wurtzite zinc(II) sulfide, +2% biaxial strain in the (0001) plane
functional: PBEsol
electron effective mass: 0.17 m_e
expt.: unstrained ZnS (P63mc): electron mass 0.28 m_e (experimental value quoted from Madelung's 1992 compilation)

TiWRuCu in P4mm
functional: r2SCAN
length of lattice vector a: 3.124 Å
cell parameter along the c axis: 5.870 Å
D<sub>calc</sub>: 11.49 g/cm3
average distance from each atom to its closest neighbor: 2.588 Å

TiCu2Al in Fm-3m
functional: r2SCAN
mean atomic volume: 13.4 Å3/atom
expt.: volume 13.66 Å³/atom (diffraction)

3C-carborundum in #216, +3% biaxial strain in the (110) plane
functional: PBE
calculated smallest valence-to-conduction band gap at the same k-point: 4.079 eV
expt.: unstrained SiC (cubic, F-43m): smallest direct gap 6.0 eV (300 K)

AgIr<sub>2</sub>W in #123
functional: PET-MAD-S 1.6 (machine-learned potential)
mean atomic volume: 15.4 Å3/atom

hcp rhenium
functional: r2SCAN
product of resistivity and electron mean free path along the c direction: 4.573 10⁻¹⁶ Ω m²

ReNb in #67
functional: MACE-MPA-0 (machine-learned potential)
heat of formation: -0.01 eV/atom

zinc germanium dinitride in #166
functional: PBE+D3(BJ)
electron effective mass: 0.41 m_e

ordered LiI<sub>0.75</sub>Cl<sub>0.25</sub> in #221
functional: PBEsol
mean atomic volume: 23.8 Å3/atom

barium trisulfide in #113
functional: PBE
calculated smallest valence-to-conduction band gap at the same k-point: 1.398 eV
expt.: BaS3 (P-421m): optical gap 2.6 eV (give or take 0.1, at room temperature, from a Tauc plot of transmittance, on a polycrystalline film)

AlB<sub>2</sub>N<sub>3</sub> in #119, +0.8% biaxial strain in the (001) plane
functional: PBE+D3(BJ)
calculated bandgap energy: 3.23 eV

hcp cadmium metal, +4.5% shear strain between [0001] and [11-20]
functional: PBEsol
density of states within about 0.2 eV of the Fermi energy: 0.250 states/eV per atom
mean Fermi velocity ⟨v<sub>F</sub>⟩: 12.93 10⁵ m/s
directionally averaged bare plasma frequency: 8.216 eV
orientation-averaged ρλ product: 10.82 10⁻¹⁶ Ω m²
total energy per atom referenced to zero strain: 1.590 meV/atom
stress in shear: 0.598 GPa

Al<sub>3</sub>S<sub>2</sub> in #155
functional: SCAN
density of states within about 0.2 eV of the Fermi energy: 0.342 states/eV per atom

ordered Ta<sub>0.5</sub>Nb<sub>0.5</sub>C in #123
functional: PBEsol
elastic stiffness constant C<sub>13</sub>: 151.1 GPa
elastic stiffness constant C<sub>33</sub>: 704.5 GPa
elastic stiffness constant C<sub>44</sub>: 170.7 GPa
Poisson's ratio (Voigt–Reuss–Hill average): 0.241
polycrystalline P-wave velocity: 7.375 km s⁻¹
S-wave velocity of the polycrystalline material: 4.310 km s⁻¹

BaLiAs in #187
functional: PBEsol
mean atomic volume: 26.5 Å3/atom

boron nitride in #42
functional: GFN1-xTB (tight binding)
calculated bandgap energy: 3.79 eV
expt.: BN (hexagonal, P63/mmc): band gap 5.97 eV (single crystal)